At the HSE12s level, an ultrathin sheet of Sb₆S₄Se₂Te₃ (No. 8) (1-layer slab) (remark: doubtful) shows an ionization potential of 5.30 eV.

According to HSE06, P_As⁰ (next to 2 Nb and 4 Ta) in Ta₂Nb₄As₃P₃ (No. 8) (36-atom host supercell, chemical potentials taken from the elemental phases) (remark: doubtful: it includes the strain energy of another functional's geometry) has a formation energy of -0.61 eV.

Measurements on FeSn2 (tetragonal, I4/mcm) find an ordered moment of 1.6 μB (for Fe, neutron diffraction). According to PBEsol, FeSn2 (Fmmm) has a density of states within about 0.4 eV of the Fermi level of 0.541 states/eV per atom and a largest spin moment on one atom of 1.687 μB.

According to MACE-MPA-0 (machine-learned potential), AuAg₂Sn (No. 119) has an elastic constant C44 of 18.91 GPa, a Poisson's ratio (Hill average) of 0.420, a longitudinal speed of sound in a polycrystal of 2.830 km/s, a transverse speed of sound in a polycrystal of 1.049 km/s and an elastic Debye temperature of 131.8 K.

At the SCAN0 level, Ra2SrCd6As6 (P-31m) shows a calculated band gap of 1.57 eV.

At the r²SCAN+D3(BJ) level, an ultrathin sheet of SnGeSSe₃ (No. 8) (1-layer slab) (remark: doubtful) shows an ionization potential of 6.02 eV.

At the PBEsol level, a (100)-oriented slab of MoCo₂Pt (~7 Å thick, outermost Co replaced by Ni) shows a net magnetic moment of 0.19 μB per atom.

According to r2SCAN, LaPdGe₂Si (No. 107) has a density of states within about 0.2 eV of the Fermi level of 0.243 states/eV per atom.

At the PBEsol level, La₆Ag₆BiSb₅ (No. 189) (pair in the close arrangement) shows a calculated gap between filled and empty levels of 0.000 eV.

According to r²SCAN+rVV10, the (110) surface of ZrRuFeSn (F-43m) (6.7 Å film) (remark: doubtful: it includes the strain energy of another functional's geometry) has a surface energy of 1.98 J/m².

At the optB88-vdW level, RhPt₂Al₃ (No. 123) shows a density of states within about 0.2 eV of the Fermi level of 0.385 states/eV per atom.

According to r2SCAN, Ru_Mn in Mn₃Pt (No. 221) (16.7% Ru substitution) has a density of states within about 0.4 eV of the Fermi level of 0.831 states/eV per atom, a spin polarisation near the Fermi level of 21.46 % and a largest spin moment on one atom of 3.602 μB.

According to HSE06, BaPbCa2SbBiS (I4mm) has a density of 5.444 g/cm³, a mean distance to the nearest neighbour of 2.911 Å, a lattice constant a of 5.225 Å, a lattice constant c of 17.59 Å, a mean distance from Ba to its nearest neighbour of 3.017 Å and a mean distance from Pb to its nearest neighbour of 3.070 Å.

At the MACE-MPA-0 (machine-learned potential) level, La₂SnSe₅ (No. 55) (remark: without LO-TO splitting) shows a highest zone-center phonon frequency of 179 cm⁻¹.

According to r2SCAN, CdGa₂GeO₆ (No. 15) (remark: doubtful) has a hole mass (harmonic mean over directions) of 8.170 m_e.

At the WC level, a (100)-oriented slab of Sc₅SiSe₄ (~9 Å thick ({310} of the parent cubic lattice), outermost Se replaced by S) shows a density of states within about 0.2 eV of the Fermi level of 0.526 states/eV per atom.

At the SevenNet-0 (machine-learned potential) level, Ce_Ti in rock-salt titanium carbide (No. 225) (1 of 16 replaced) shows a substitution energy of 2.98 eV.

According to r2SCAN, La₃YO₆ (No. 8) has a volume of 15.7 Å³ per atom.

At the r2SCAN level, V_Se⁰ (5-fold site) in CsScUSe₅ (No. 63) (32-atom host supercell, chemical potentials taken from the elemental phases) (remark: doubtful: it includes the strain energy of another functional's geometry) shows a formation energy of 0.25 eV.

At the r2SCAN level, a neutral P vacancy (site 1 of 2) in Y8P3S4 (C2/m) (30-atom cell, from the pure elements) shows a formation energy of 4.24 eV.

At the HSE06 level, Sc_Ca in Ca₂Ti₃O₈ (No. 12) (1 of 8 replaced) shows a calculated widest gap near the Fermi level of 4.219 eV and a calculated gap between filled and empty levels of 0.000 eV.

At the r²SCAN+SOC level, BaSrPt(110) surface (No. 216) (thickness t = 10.5 Å) shows an electron affinity of 2.25 eV.

At the MS-B86bl level, VIr₃ (No. 194) shows a calculated band gap of 0.00 eV.

According to PBEsol, Liᵢ⁰ in RbLiHgF₆ (No. 149) (27-atom host supercell, chemical potentials taken from the elemental phases) has a formation energy of -5.91 eV.

At the PBEsol level, Al_Zn in SrNiCuZn (No. 160) (1 of 8 replaced) shows a density of states within about 0.4 eV of the Fermi level of 0.506 states/eV per atom.

According to PBEsol, Ac_K⁰ in KAcSeTe (No. 160) (28-atom host supercell, chemical potentials taken from the elemental phases) has a formation energy of 0.08 eV.

Measurements on Ca2Mn3O8 (C2/m) find an ordered moment of 2.5 μB (for Mn, 4 K, neutron powder diffraction). According to r2SCAN, Ca2Mn3O8 (C2/m) (remark: not the ground state) has a largest spin moment on one atom of 2.668 μB.

According to r2SCAN, Vac_Li⁰ in LiVO₂ (No. 141) (32 atoms per supercell) has a mean outward shift of the defect site's first shell of neighbours of 0.046 Å and a largest shift of a host atom of 0.098 Å.

At the rMS-RPBEl level, SnLaBiPbO₆ (No. 146) (remark: doubtful: it includes the strain energy of another functional's geometry) shows an energy of mixing from SnBi2PbO6 and SnLa2PbO6 in the R3 structure of 16.88 meV/atom.

According to r²SCAN+rVV10+SOC, Ta₉As₂Te₁₆ (No. 1) (pair arrangement: intermediate) has a density of states within about 0.4 eV of the Fermi level of 0.362 states/eV per atom.

According to N12, VIn₁₅ (No. 71) (pair in the close arrangement) has a density of states within about 0.4 eV of the Fermi level of 0.570 states/eV per atom, a spin polarisation near the Fermi level of 10.93 %, a net spin moment of the cell of 4.754 μB and a largest spin moment on one atom of 2.093 μB.

According to HSE06, Rh_Ru⁰ in Zr₃RuRh₂ (No. 123) (24-atom host supercell, chemical potentials taken from the elemental phases) (remark: doubtful: it includes the strain energy of another functional's geometry) has a formation energy of -0.02 eV.